Calculated properties

Bi$_2$PdO$_4$ (P4/ncc, No. 130) / G0W0@r²SCAN (with r²SCAN's spin-orbit coupling added) / theoretical least direct gap by G0W0 with spin-orbit coupling: 1.85 eV / theoretical excess of the least direct gap over the band gap by G0W0 with spin-orbit coupling: 0.64 eV
Sr$_2$PdGe$_3$ (Fmmm, No. 69), (110)-oriented surface / r2SCAN / work function: 3.4 eV
TiNbIr$_2$ (P4/mmm, No. 123) / r2SCAN / shear modulus: 113 GPa / Young's modulus: 295 GPa
AlGeSe (R$\bar{3}$m, No. 166) / r²SCAN+rVV10 / bulk modulus: 38 GPa
Sb3AsTe6 (Cm) / r²SCAN+D4 / theoretical band gap of a free layer: 0.65 eV
Sc16Ge15SiO56 (R-3m) / r2SCAN / energy of formation: -2.8 eV/atom
HgGa$_4$As$_4$S (R3m, No. 160), (0001)-oriented surface / r2SCAN (remark: may be polar) / surface energy: 0.8 J/m2
MnGe$_2$Se$_4$ (C2/m, No. 12) / HSE06+D3 / theoretical band gap: 1.3 eV
BaZn$_2$O$_3$ (Cmc2$_1$, No. 36) / derived from a search for surface states (r²SCAN) (remark: may differ on a face or cut of like energy) / share of the crystal's semilocal gap that the face keeps: 99 %
Tl$_8$Sn$_8$SbP$_7$S$_{32}$ (P1, No. 1) / an optimally tuned hybrid with spin-orbit coupling / theoretical band gap: 2.3 eV
LaGeSe3 (P21/c) / r²SCAN+rVV10 / density: 5.61 g/cm³ / energy above competing phases: 2 meV/atom / cohesive energy: 4.62 eV/atom
Au6InAl2 (C2/c) / r²SCAN+rVV10 / shear modulus: 24 GPa / Young's modulus: 67 GPa
AgBiW$_2$O$_8$ (C2/m, No. 12) / r²SCAN+rVV10 / density: 8.57 g/cm³ / energy above competing phases: -7 meV/atom / cohesive energy: 5.69 eV/atom
K$_3$VO$_4$ (I$\bar{4}$2m, No. 121) / r2SCAN / density: 2.40 g/cm³ / energy above competing phases: 71 meV/atom / cohesive energy: 4.62 eV/atom
LaInSe$_3$ (Pnma, No. 62) / r²SCAN+rVV10 / bulk modulus: 72 GPa
In4Se3S2 (C2/m) / r²SCAN+rVV10 / density: 5.47 g/cm³ / energy above competing phases: 76 meV/atom / cohesive energy: 3.39 eV/atom / states at Fermi level: 0.16 per eV per atom
In$_2$TeS$_4$ (I4/m, No. 87) / r²SCAN+rVV10 / net moment: 0.0 μB/atom
Nb$_5$Sn (Cmmm, No. 65) / r2SCAN / bulk modulus: 170 GPa
Ba$_3$ScSb$_3$ (P2$_1$/c, No. 14) / HSE06 with spin-orbit coupling / excess of the least direct gap over the band gap by HSE06 with spin-orbit coupling: 0.04 eV / narrowing of HSE06's band gap by spin-orbit coupling: 0.04 eV
Ga$_{32}$Al$_{15}$SbO$_{72}$ (P3, No. 143) / r2SCAN / volume: 9 Å³/atom
double perovskite Ca$_2$ScTaO$_6$ / HSE06 / theoretical least direct gap: 5.46 eV / theoretical band gap with spin-orbit coupling: 5.40 eV
Sc$_7$IrMo$_{12}$O$_{48}$ (P1, No. 1) / HSE06 / theoretical band gap: 3.2 eV
ScTiN$_2$ (C2/m, No. 12), (31$\bar{1}$)-oriented surface / r2SCAN / surface energy: 1.4 J/m2
wurtz-stannite Cu$_2$MgSiS$_4$ / HSE06 / theoretical band gap: 3.1 eV; vs experiment: optical gap = 3.2 eV (at an unstated temperature, by diffuse reflectance)